Crystal; Space group; System; Method; Remark; Result; experiment
ScOsB2; Pnma; -; r2SCAN meta-GGA; -; "transport spin polarisation P_t (negative for minority spin) 0.0 %; lowest intraband plasma frequency over all polarization directions 1.93 eV; maximum plasma frequency over all directions 2.18 eV; resistivity scaling figure of merit ρ_0 × λ 30.6 10⁻¹⁶ Ω m²; ρλ along the best axis 27.2 10⁻¹⁶ Ω m²; highest ρλ among the transport axes 33.8 10⁻¹⁶ Ω m²"; -
SbOBr; Ama2; -; r2SCAN+D4; -; formation energy per atom -1.10 eV/atom; -
Cu3VO4; I-42m; temperature: 900, doping: 19; scattering in proportion to the density of states in r2SCAN; -; "n-type Seebeck coefficient S (10¹⁹ cm⁻³, 900 K, DOS-proportional scattering) -320 μV K⁻¹; Seebeck coefficient α at n_h = 10¹⁹ cm⁻³ and T = 900 K with relaxation time τ ∝ 1/DOS 594 μV K⁻¹"; -
farringtonite Mg3(PO4)2; P21/c; -; r2SCAN meta-GGA; without LO-TO splitting; highest phonon wavenumber at q = 0 (without LO–TO splitting) 1146 cm⁻¹; -
K2AgSb; R3m; -; r2SCAN+rVV10; -; volume 30.6 Å3/atom; K2AgSb (C2221): volume = 33.97 Å³/atom (diffraction)
rhombohedral beta-CuSCN; -; -; r2SCAN+D4; without LO-TO splitting; highest phonon wavenumber at q = 0 (without LO–TO splitting) 2203 cm⁻¹; highest zone-centre phonon = 2173 cm⁻¹ (3-layer polytype, powder, Raman)
ScHfC2; R-3m; -; DFT (PBEsol); -; "ρ_el-ph (T = 300 K, lowest-resistivity direction) 7.64 uOhm cm; maximum-to-minimum directional resistivity ratio 1.05; Ziman resistivity ρ_e-ph at T = 77 K 0.34 uOhm cm; relative temperature coefficient of the electron-phonon resistivity, d(ln ρ)/dT, at 300 K 0.52 % per K; Drude relaxation time at 300 K 17.0 fs; unscreened plasma energy ħω_p calculated with the PBEsol functional 6.10 eV"; -
BaMg4Cd4; I4/mmm; -; r2SCAN+rVV10; -; magnetic moment 0.00 Bohr magnetons per atom; -
LiGa; P4/mmm; -; r2SCAN meta-GGA; -; electrical resistivity at 300 K 9.6 uOhm cm; -
RbBr2Cl; R3m; -; r2SCAN+rVV10; -; magnetic moment 0.00 Bohr magnetons per atom; -
CsIF; I4/mmm; -; r2SCAN meta-GGA; -; calculated VBM–CBM gap 2.15 eV; -
CsPt3TlPb3; R-3m; -; r2SCAN, from the Fermi surface; -; ⟨ħω_p⟩ 2.72 eV; -
Ra2ZrSe4; I4/mmm; -; r2SCAN+rVV10; -; "ρ_calc 6.29 g/cm³; formation energy with respect to competing phases -9 meV/atom; cohesion energy 4.90 eV/atom"; -
NbO2(ClO2); Pc; -; r2SCAN+rVV10; -; "ρ_calc 3.64 g/cm³; formation energy with respect to competing phases 227 meV/atom; cohesion energy 4.78 eV/atom"; -
olivine Mg2GeO4; -; temperature: 300; Boltzmann equation in PET-MAD, on a structure that the potential relaxed and DFT didn't; -; "average lattice thermal conductivity at 300 K from the Boltzmann transport equation with a machine-learned potential 7.40 W/mK; phonon thermal conductivity in the direction of highest conductivity at 300 K from Boltzmann transport calculations with an ML potential 9.01 W/mK; κ_L along the lowest-κ direction at 300 K (MLIP, BTE) 4.75 W/mK; lattice thermal conductivity anisotropy ratio κ_max/κ_min at 300 K (BTE, machine-learned potential) 1.90; average lattice thermal conductivity without isotope scattering at 300 K from the Boltzmann transport equation with a machine-learned interatomic potential 7.55 W/mK; mode-averaged relative phonon linewidth ⟨Γ/ω⟩ (MLFF + BTE, 300 K) 1.7 %"; -
LaPtAuCd2; I4mm; -; r2SCAN meta-GGA; -; magnetic moment 0.00 Bohr magnetons per atom; -
CaZnPF; R-3m; -; r2SCAN meta-GGA; -; magnetic moment 0.00 Bohr magnetons per atom; -
LiMg3S3Cl; P4/mmm; -; r2SCAN meta-GGA; -; volume 17.5 Å3/atom; -
AgBiO2; R-3m; -; r2SCAN meta-GGA; -; volume 18.4 Å3/atom; -
K2NaInAs2; Ibam; -; r2SCAN meta-GGA; -; r2SCAN high-frequency relative permittivity 6.56; -
Rb2Ba2SnSe; R-3m; temperature: 600; PET-OMat, anharmonic (SCPH), on a structure that the potential relaxed and DFT didn't; -; "lowest static phonon frequency in the supercell at 600 K (SCPH, machine-learned potential) 20 cm⁻¹; static frequency of the softest cell-doubling mode at 600 K (SCPH, machine-learned potential) 24 cm⁻¹; static SCPH frequency of the lowest zone-center optical mode at 600 K using an MLIP 40 cm⁻¹; static frequency of the lowest Γ-point optical phonon, if polar, at 600 K from SCPH with a machine-learned potential 40 cm⁻¹; σ^A (600 K, SCPH, MLIP, incl. zero-point motion) 0.44; V(600 K) from SCPH with an ML potential 49.34 Å3/atom"; -
T′-Eu2CuO4; -; -; PBEsol, harmonic; -; "maximum lattice vibrational frequency at the PBEsol level 556 cm⁻¹; most negative phonon frequency (PBEsol, 0 if no imaginary modes) 0 cm⁻¹; minimum PBEsol ω_opt at Γ (< 0 if imaginary) 119 cm⁻¹"; -
NbOCl3·H2O; P2_1; -; r2SCAN meta-GGA; -; calculated VBM–CBM gap 3.17 eV; -
Tl2WO4; F-43m; -; the Bethe-Salpeter equation (on r2SCAN's bands); -; "BSE-calculated electron–hole binding energy of the lowest-lying spin-singlet exciton 0.481 eV; E(S_1) − E(T_1) 39.4 meV"; -